Computed values

Au2 Ba1 Se4 Sn1 (C222₁) by r²SCAN -> theoretical density 6.87 g/cm^3, signed distance to the hull of all other phases (positive above) -32 meV atom⁻¹, atomization energy per atom 3.63 eV/atom
Ge2Ta9S6 (P-62m), (10-10) surface by r²SCAN -> WF 4.40 eV
O6 Ti1 W2 (P4₂/mnm) by r²SCAN -> total magnetic moment per atom 0.00 μB/atom
Ag1 Au1 O4 Sc2 (001) surface (P2/c) by r²SCAN+rVV10 -> E_vac − E_VBM 5.35 eV
Co1 Cr1 O8 Sr2 (P1̄) by r²SCAN -> maximum local magnetic moment 0.47 μ_B, volume magnetization μ0M 0.07 T, energy gain of the FM state over the most stable alternative spin configuration 99.6 meV per magnetic atom
BaAu2O2 (I41/amd) by G₀W₀@r²SCAN (with r²SCAN's spin-orbit coupling added) -> computed lowest direct energy gap at the G0W0 level including spin–orbit interaction 2.65 eV, computed G₀W₀+SOC gap difference Eg(direct) − Eg(fundamental) 0.00 eV
Ni5 O7 Si1 (C2/m) by r²SCAN+U -> atomic volume 9.4 Å3/atom
Cr1 Mn2 O6 Ta1 (R32) by r²SCAN+U -> maximum local magnetic moment 4.10 μ_B, volume magnetization μ0M 0.00 T, energy gain of the FM state over the most stable alternative spin configuration -43.5 meV per magnetic atom
Ga3 Ir3 Ni2 (R3̄m) by r²SCAN -> theoretical density 14.37 g/cm^3, signed distance to the hull of all other phases (positive above) 17 meV atom⁻¹, atomization energy per atom 5.24 eV/atom, DOS at the Fermi level 0.33 per eV per atom
Cu1 Ge1 Zr1 (Pnma) by r²SCAN -> bulk modulus B0 146 GPa
Li2Zn2GaAlAs4 (I-42m) by r²SCAN -> computed direct band gap 1.24 eV
Ir3 Ru3 V1 (P6₃/m) by r²SCAN -> atomic volume 13.7 Å3/atom
NiAs-type BeSe by r²SCANh -> total magnetic moment per atom 0.00 μB/atom
H3 Li1 O6 Sn2 (Cm) by the RPA on parting layers (on PBEsol's orbitals, with r²SCAN+rVV10's spacing and relaxation) -> E_exf (RPA) 60.4 meV Å⁻²
anti-CdCl2-type Cs₂O by r²SCAN+rVV10 -> shear modulus 6 GPa, Young's modulus (Y) 17 GPa
CuAu-ordered GaSb₀.₅As₀.₅ (P4̄m2) by r²SCAN+rVV10 -> computed E_gap 0.30 eV [lab value: GaSb0.5As0.5 (alloy, F-43m): band gap 0.81 eV]
Be4 Bi1 Cu2 Ni3 (P4/nmm) by r²SCAN -> atomic volume 11.9 Å3/atom
Ag12 Ir11 S24 Sb1 (P3̄m1) by r²SCANh -> computed E_gap 0.24 eV
Al5 Ga1 S12 Zn4 (110) surface (P1) by r²SCAN -> surface energy per unit area 0.55 J m-2
ThOs2Si (Cmcm) by r²SCAN+rVV10 -> computed E_gap 0.00 eV
Ba1 O6 Pa2 (C2/m) by r²SCAN -> shear modulus 62 GPa, Young's modulus (Y) 163 GPa
La4PdO7 (C2/m) by HSE -> atomic volume 15.4 Å3/atom [lab value: volume 15.51 Å³/atom (diffraction)]
Na1 Pd4 Si4 (I422) by r²SCAN -> theoretical density 5.93 g/cm^3, atomization energy per atom 4.53 eV/atom, DOS at the Fermi level 0.142 per eV per atom
Al1 Cu8 Fe3 Ni4 S16 (I4̄2m) by r²SCAN -> shear modulus 28 GPa, Young's modulus (Y) 76 GPa
Li2BaS2 (I4/mmm) by HSE -> computed E_gap 2.95 eV
La6 Si1 Te7 (R3) by r²SCAN+rVV10 -> total magnetic moment per atom 0.00 μB/atom
In1 O6 Y3 (R3̄) by HSE -> computed E_gap 5.20 eV [lab value: Y1.5In0.5O3 (alloy, Ia-3): band gap 4.7 eV (film, UV-vis transmission)]
Ho3 Li4 Sc1 Te8 (P3̄m1) by HSE (remark: 4f levels left out) -> computed electronic band gap Eg with SOC included 1.10 eV
Ta13O33 (C2) by HSE -> computed E_gap 2.18 eV
Zr2TiO6 (P321) by r²SCAN -> weighted surface energy of the Wulff shape 1.25 J m-2, relative area of the most exposed facet family in the Wulff construction 70 %, flatness of the Wulff polyhedron 1.05, elongation of the equilibrium crystal shape 1, sphericity of the Wulff shape 0.94, E_f of a 5 nm nanoparticle -3.451 eV/atom
Al3 P1 Se3 (Cmc2₁) by r²SCAN -> total magnetic moment per atom 0.00 μB/atom
Os1 Pt7 Ru8 Sc15 V1 (Cm), element: V by r²SCAN, harmonic -> min ω_opt(Γ) (r2SCAN, < 0 if imaginary) 80 cm^-1, frequency of the top phonon branch at Γ at the r2SCAN level, ignoring LO-TO splitting 339 cm^-1, lowest cell-doubling phonon frequency (r2SCAN, negative if imaginary) 46 cm^-1, max. imag. phonon freq. (r2SCAN, listed as negative, 0 if none) 0 cm^-1, ω_max (r2SCAN) 341 cm^-1, mode-averaged phonon frequency ω_avg from the r2SCAN meta-GGA 180 cm^-1